PBE+D3 gives trigonal tellurium (remark: without LO-TO splitting) a top optical phonon of 128 cm⁻¹. Measurements on it find a highest zone-centre phonon of 141.2 cm⁻¹ (powder, Raman).

PET-OMat-S (machine-learned potential) gives Fe2CoPt (Immm) (remark: without LO-TO splitting) a top optical phonon of 257 cm⁻¹.

GGA-PBEsol gives BaFe2ZrO6 (No. 123) (remark: without LO-TO splitting) a top optical phonon of 690 cm⁻¹.

PET-MAD-S 1.6 (machine-learned potential) gives NaCuHgTe2 (P-4m2) (remark: without LO-TO splitting) a top optical phonon of 223 cm⁻¹.

GGA-PBE predicts that TiMoN2 (No. 194) (-3% biaxial strain in the (0001) plane, other dimensions held) (remark: without LO-TO splitting) has a top optical phonon of 646 cm⁻¹.

GGA-PBEsol gives tetragonal perovskite lead titanium oxide (+2.4% uniaxial strain along [110], other dimensions held) (remark: without LO-TO splitting) a top optical phonon of 657 cm⁻¹. In experiments on unstrained PbTiO3 (tetragonal, P4mm), the highest zone-centre phonon is 794 cm⁻¹ (single crystal, A1(LO3) mode, Raman).

rigid-ion Morse (force field) predicts that Mg4SnSiO8 (P3m1) (remark: without LO-TO splitting) has a top optical phonon of 888 cm⁻¹.

PET-OMat-S (machine-learned potential) predicts that Ta2W3NbC6 (Cm) (remark: without LO-TO splitting) has a top optical phonon of 628 cm⁻¹.

PET-OMat-S (machine-learned potential) predicts that Ta2ReMoP4 (No. 156) (remark: without LO-TO splitting) has a top optical phonon of 451 cm⁻¹.

LDA predicts that LaPd2As2 (I4/mmm) (+1% biaxial strain in the (001) plane) (remark: without LO-TO splitting) has a top optical phonon of 244 cm⁻¹.

GGA-PBEsol predicts that BaLa3As3S (P-6m2) (remark: without LO-TO splitting) has a top optical phonon of 241 cm⁻¹.

LDA predicts that zinc metastannate (ZnSnO3) (No. 160) (-1.2% biaxial strain in the (0001) plane) (remark: without LO-TO splitting) has a top optical phonon of 592 cm⁻¹.